Computed values

Crystal & Symmetry & Case & observed & Theory & Remark & Result \\
\hline
In₃Se₄ & R3̄m, no. 166 & Pd atom occupying an In lattice site (3-fold site), 1 in 12 & - & r2SCAN+rVV10 & - & density of states within about 0.4 eV of the Fermi level 0.203 states/eV per atom \\
ErCuPb & P6₃mc, no. 186 & - & - & HISS & - & density of states within about 0.2 eV of the Fermi level 0.109 states/eV per atom; spin polarisation near the Fermi level 16.83 %; largest spin moment on one atom 3.028 μB \\
β-Li3PO4 & Pmn21 & N substituting for O (site 3 of 3), 1 in 16 & undoped Li3PO4 (Pnma): optical gap 8.37 eV (single crystal, 78 K, optical absorption edge at K = 100 cm-1) & DD-r2SCANH & doubtful & calculated widest gap near the Fermi level 5.608 eV \\
Sc₂ZrN₃ & P3̄m1, no. 164 & (112̄0)-oriented surface, 9.5 Å film & - & r2SCAN & - & surface energy 3.04 J/m² \\
In₄Al₄N₂As₃P₃ & Cm, no. 8 & - & - & PET-MAD-S 1.6 (machine-learned potential) & - & volume 20.9 Å³ per atom \\
SrAl₂TiO₆ & C2/c, no. 15 & (100)-oriented surface, 7.8 Å film & - & HSE06 & doubtful: it includes the strain energy of another functional's geometry & surface energy 0.48 J/m² \\
YIrZn & Cmcm, no. 63 & (100)-oriented surface, 8.3 Å film & - & r2SCAN & - & density of states within about 0.2 eV of the Fermi level 0.390 states/eV per atom \\
Ba₂LaRuO₆ & R3̄, no. 148 & neutral vacancy on the O sublattice, 30-atom cell, from the pure elements & - & PBEsol & not the ground state & formation energy 3.82 eV \\